Simulation summary

| Compound | Space group | System | experiment | Method | Remark | Result |
|---|---|---|---|---|---|---|
| Nb₄MoAl | P4/mmm | - | - | HSE06 hybrid DFT | without LO-TO splitting | maximum zone-center phonon frequency (no LO-TO splitting) 329 1/cm |
| TaPt₂ | I4/mmm | - | - | DFT-LDA | - | lowest optical-branch frequency at the BZ center (negative for an imaginary mode) 112.1 1/cm |
| RbGaIn₂Cl₆ | R3 | - | - | DFT (PBEsol) | - | V/N 30.0 Å³/atom |
| Co₂GaGe | Fm-3m | - | - | revTPSS | - | DOS near E_F (about ±0.2 eV) 0.351 states/eV per atom; ⟨v_F⟩ 5.522 10⁵ m/s; near-E_F spin polarization 36.00 %; largest local spin magnetic moment μ_spin 0.681 μB |
| Ru₂Co₃Ag | P4/mmm | - | - | DFT (PBEsol) | doubtful | V/N 12.3 Å³/atom |
| TiNb₂Mo₃ | P4/mmm | - | - | PET-OMAD-S (machine-learned potential) | - | lowest optical-branch frequency at the BZ center (negative for an imaginary mode) 72.24 1/cm |
| strontium digallide | I4₁/amd | - | - | vdW-DF2 | - | theoretical band-gap energy 0.00 eV |
| zinc aluminate spinel | Fd-3m | -2.25% [110] uniaxial strain | - | HSE06 hybrid DFT | - | lowest optical-branch frequency at the BZ center (negative for an imaginary mode) 193.0 1/cm |
| Co₃Ag₂Al | C2/m | - | - | PET-OMat-S (machine-learned potential) | - | bulk modulus 130 GPa |
| Ga₄PNSb₂ | Amm2 | - | - | r²SCAN+SOC | - | V/N 21.6 Å³/atom |
| Bi₃FeO | Pm-3m | - | - | DFT (PBEsol) | not the ground state; without LO-TO splitting | maximum zone-center phonon frequency (no LO-TO splitting) 222 1/cm |
| Rb2Ra2SO2 | C2/m | - | - | PET-MAD-S 1.6 (machine-learned potential) | - | G_H 15.61 GPa; E_VRH 39.44 GPa; maximum zone-centre phonon frequency ω_max of the modelled cell 321.2 1/cm; energy of mixing ΔE_mix (reference states: Rb₂Ra₂O₃ and Rb₂Ra₂S₃, both in space group C2/m) 6.182 meV atom⁻¹; Voigt-Reuss-Hill Poisson ratio ν_VRH 0.264; longitudinal sound speed in the polycrystalline material 3.087 km/s |
| LaIrGe | P4/nmm | - | LaIrGe (tI12 (LaPtSi), I41md): band gap = 0 eV (a metal, no gap) | HSE06 hybrid DFT | doubtful | theoretical band-gap energy 0.22 eV |
| Ca₃Ag | Pm-3m | - | - | vdW-DF3-opt1 | - | V/N 29.9 Å³/atom |
| TiNi₂Si₂ | I4/mmm | - | - | MACE-MPA-0 (machine-learned potential) | without LO-TO splitting | maximum zone-center phonon frequency (no LO-TO splitting) 480 1/cm |
| CdZnGe₂Bi₄ | I-4 | biaxially strained by -4.5% in the (001) plane | - | DFT (PBEsol) | - | DOS near E_F (about ±0.2 eV) 0.145 states/eV per atom; strain energy E_s 20.34 meV atom⁻¹; ⟨σ_∥⟩ (tension positive) -2.302 GPa |
| Pb₃ZnS₂Se₂ | R3m | - | - | PET-OMat-S (machine-learned potential) | without LO-TO splitting | maximum zone-center phonon frequency (no LO-TO splitting) 231 1/cm |
| BeInAlTeSe3 | P1 | at 1.5 GPa | - | DFT (PBEsol) | - | V/N 24.4 Å³/atom |
| BaBeSiO4 | Cm | - | - | r2SCAN meta-GGA | - | ε_s 9.1 |
| W₂SnS₃Se₃ | Cm | - | - | PET-OMAD-S+D3(BJ) (machine-learned potential) | - | bulk modulus 60 GPa |
| KTiF₅ | Immm | using the KZrF₅ cell parameters | - | HSE06 hybrid DFT | - | theoretical band-gap energy 6.35 eV |
| PdAu₃ | I4/mmm | - | PdAu3 (alloy, Fm-3m): formation enthalpy = -32 kJ/mol (298 K, direct reaction calorimetry) | DFT (PBEsol) | - | formation enthalpy -0.08 eV atom⁻¹ |
| NbSn₂ | I4/mmm | - | NbSn2 (Fddd): band gap = 0 eV (a metal, no gap) | HSE06 hybrid DFT | - | theoretical band-gap energy 0.00 eV |
| Nb₂Cr₃Co | R-3m | - | - | r²SCAN-L | doubtful: it includes the strain energy of another functional's geometry | formation enthalpy 0.00 eV atom⁻¹ |
| Ge₂SSeTe₂ | C2 | using the Sn₂SSeTe₂ cell parameters | - | HSE06 hybrid DFT | - | theoretical band-gap energy 1.12 eV |
| triiron aluminide | Fm-3m | biaxially strained by +2% in the (001) plane | - | HSE12s | doubtful: the cells may be in different spin or electronic states, so their differences needn't come from the stated change | lowest optical-branch frequency at the BZ center (negative for an imaginary mode) 200.1 1/cm |
| rock-salt NaCl | Fm-3m | +2.4% biaxial strain in the (110) plane | - | DFT (PBEsol) | - | strain energy E_s 3.710 meV atom⁻¹; ⟨σ_∥⟩ (tension positive) 1.094 GPa |
| Sc2InYN4 | P4mm | - | - | PET-OMAD-S+D3(BJ) (machine-learned potential) | - | lowest optical-branch frequency at the BZ center (negative for an imaginary mode) 111.5 1/cm |
| In₂Ga₅As₇ | I-4m2 | - | - | PET-OMAD-S (machine-learned potential) | - | lowest optical-branch frequency at the BZ center (negative for an imaginary mode) 38.18 1/cm; directionally averaged lattice thermal conductivity κ_L at room temperature 13.36 W/mK; phonon thermal conductivity perpendicular to the c-axis at room temperature 15.67 W/mK; isotropic average of the lattice thermal conductivity tensor at room temperature in the absence of isotopic disorder 13.45 W/mK |
| NbRu | Cmmm | - | NbRu (P4/mmm): volume = 15.88 Å³/atom (diffraction) | DFT (PBEsol) | - | V/N 15.5 Å³/atom |
| CoAgTe₄ | P2/m | at 1.5 gigapascals | - | SevenNet-l3i5 (machine-learned potential) | - | V/N 24.7 Å³/atom |
| epsilon-tetramanganese nitride | - | - | volume = 11.57 Å³/atom (diffraction) | r²SCAN+rVV10 | - | V/N 12.6 Å³/atom |